Computed values

tetragonal BaPbHf$_{2}$O$_{6}$ [P4/mmm] by LDA+U => cell volume per atom 13.8 Å³ per atom
orthorhombic Ge$_{3}$C$_{2}$ [Imm2] by LDA => cell volume per atom 13.7 Å³ per atom
orthorhombic MoHfS$_{4}$ [Cmmm] by PBEsol => cell volume per atom 20.0 Å³ per atom
alpha-Al by SevenNet-l3i5 (machine-learned potential) => cell volume per atom 16.5 Å³ per atom [experiment: volume 16.41 Å³/atom (diffraction)]
trigonal ordered HfGe$_{0.5}$Si$_{0.5}$O$_{4}$ [P3m1] by MACE-MPA-0 (machine-learned potential) => cell volume per atom 24.2 Å³ per atom
rhombohedral ordered Sc$_{0.5}$Ga$_{0.5}$N [R-3m] by optB88-vdW => cell volume per atom 10.7 Å³ per atom
triclinic H$_{12}$CuSnN$_{2}$O$_{6}$ [P-1], +3% biaxial strain in the (100) plane by rev-vdW-DF2 => cell volume per atom 8.1 Å³ per atom [experiment: unstrained H12CuSnN2O6 (P-1): volume 7.88 Å³/atom (diffraction)]
spinel CdCr$_{2}$S$_{4}$ [Fd-3m], +2.25% biaxial strain in the (001) plane by r2SCAN => cell volume per atom 19.7 Å³ per atom [experiment: unstrained CdCr2S4 (Fd-3m): volume 19.05 Å³/atom (diffraction)]
antifluorite K2O [Fm-3m] by r2SCAN => cell volume per atom 21.4 Å³ per atom [experiment: volume 22.22 Å³/atom (diffraction)]
α-Ta$_{5}$Si$_{3}$, -0.5% biaxial strain in the (110) plane by PBEsol => cell volume per atom 15.6 Å³ per atom [experiment: unstrained Ta5Si3 (I4/mcm): volume 15.76 Å³/atom (diffraction)]
monoclinic ordered InP$_{0.5}$As$_{0.25}$Sb$_{0.25}$ [Pm] by PET-OMat-S+D3(BJ) (machine-learned potential) => cell volume per atom 28.6 Å³ per atom
monoclinic SiO$_{2}$ [C2] by MACE-MPA-0 (machine-learned potential) => cell volume per atom 14.8 Å³ per atom [experiment: SiO2 (P3221): volume 12.56 Å³/atom (298 K, diffraction)]
monoclinic HfW$_{3}$Si$_{3}$Ge [Pm] by PET-OMat-S (machine-learned potential) => cell volume per atom 15.3 Å³ per atom
trigonal Ti$_{8}$Mo$_{4}$CN$_{3}$ [P-3m1], at 8 GPa by PBEsol => cell volume per atom 12.4 Å³ per atom
WAl2 [Fm-3m] by PBEsol => cell volume per atom 18.7 Å³ per atom
NaCl-type CaSe by LDA => cell volume per atom 24.4 Å³ per atom
MnNiAsBr [P3m1], at 12 GPa by PBEsol => cell volume per atom 14.7 Å³ per atom
tetragonal RbPbI$_{2}$Br [P4/mmm], at 1.5 GPa by r2SCAN => cell volume per atom 44.3 Å³ per atom
monoclinic MgSnCd$_{2}$Se$_{4}$ [C2/m], at 12 GPa by PET-OMAD-S (machine-learned potential) => cell volume per atom 19.7 Å³ per atom
orthorhombic CdAs [Pbca] by r2SCAN => cell volume per atom 24.0 Å³ per atom
zinc-blende GaP [F-43m], +2% uniaxial strain along [110] by PBE+D3 => cell volume per atom 20.7 Å³ per atom [experiment: unstrained GaP (F-43m): volume 20.24 Å³/atom (diffraction)]
orthorhombic ordered PbTe$_{0.5}$S$_{0.5}$ [Ima2] by PBEsol => cell volume per atom 28.9 Å³ per atom
Na2Mn2AsSb [P4mm], -1.5% biaxial strain in the (001) plane by PBEsol => cell volume per atom 20.5 Å³ per atom
HfNbCN [P4/mmm] by PBE => cell volume per atom 11.5 Å³ per atom
zinc-blende Sn$_{0.5}$Ge$_{0.5}$ by PBEsol => cell volume per atom 28.6 Å³ per atom
B27 TiSi, +1% biaxial strain in the (100) plane by MACE-MPA-0 (machine-learned potential) => cell volume per atom 14.9 Å³ per atom
1T-TaS$_{2}$ by PBE+D3(BJ) => cell volume per atom 18.5 Å³ per atom [experiment: TaS2 (Fmm2): volume 35.06 Å³/atom (diffraction)]
lime (CaO) by PBE => cell volume per atom 14.1 Å³ per atom [experiment: volume 13.97 Å³/atom (293 K, diffraction)]
In6PAs5 [Pm] by PBEsol => cell volume per atom 27.6 Å³ per atom
monoclinic GeSi$_{2}$N$_{4}$ [Pm], +1.2% biaxial strain in the (001) plane by PBEsol => cell volume per atom 11.2 Å³ per atom
monoclinic CdPbSSe [Cm] by PBE => cell volume per atom 30.5 Å³ per atom
rhombohedral AlCu [R-3m] by revPBE => cell volume per atom 14.0 Å³ per atom [experiment: AlCu (C2/m): volume 14.03 Å³/atom (diffraction)]